AlB3N4 [P-6m2, hexagonal], under an applied pressure of 6 GPa / HSE06 / computed direct gap E_g,dir 3.251 eV
CdI2-type MgI2 [P-3m1], +2% biaxial strain in the (0001) plane, other dimensions held / HSE06 / computed direct gap E_g,dir 4.515 eV
ordered In0.5Ga0.25Al0.25N [Pm, monoclinic] / HSE06@PBE / computed direct gap E_g,dir 1.727 eV
ordered Sn1.5Ge0.5SiN4 [Pm, monoclinic], under biaxial strain of +0.75% in the (100) plane / PBE0@PBE / computed direct gap E_g,dir 3.236 eV
PbZrBa2O6 [I4/m, tetragonal], under biaxial strain of +1.6% in the (001) plane / LDA (VWN) / computed direct gap E_g,dir 2.019 eV
Ga6TeS2Se3 [P321, trigonal], -3.6% (0001) biaxial strain, out-of-plane dimension fixed / HSE06@PBE / computed direct gap E_g,dir 2.131 eV
AlInO3 [P63/mmc, hexagonal], keeping the InGaO3 lattice / AM05 / computed direct gap E_g,dir 2.190 eV
Ruddlesden–Popper TiLaKO4, under biaxial strain of +1.6% in the (001) plane / r2SCAN / computed direct gap E_g,dir 2.982 eV [measured: unstrained TiLaKO4 (P4/nmm): band gap 4.09 eV (powder)]
LuGaO3 [P3m1], -2.4% biaxial strain in the (0001) plane / PBEsol (remark: doubtful) / computed direct gap E_g,dir 1.673 eV
Ge3Pb5O8 [Imm2] / HSE06 / computed direct gap E_g,dir 1.712 eV
ordered Ge2.5Si0.5N4 [Pm, monoclinic] / HSE06@PBE / computed direct gap E_g,dir 3.841 eV
cubic zirconium(IV) oxide, under an applied pressure of 12 GPa / HSE06 / computed direct gap E_g,dir 5.697 eV [measured: ZrO2 (monoclinic, P21/c) at ambient pressure: smallest direct gap 5.3 eV (electron energy loss spectroscopy)]